DFT results

DFT-LDA predicts that diamond cubic Si (Fd-3m) has a calculated band gap of 0.47 eV. Measurements on it find a band gap of 1.12 eV (diamond cubic, 300 K, absorptance spectroscopy with Tauc analysis). HSE06 hybrid DFT predicts that HgGeSe2 (Pmn2_1, no. 31) (remark: doubtful: the k-points may have missed a band edge, or a crossing of bands) has a calculated band gap of 1.00 eV.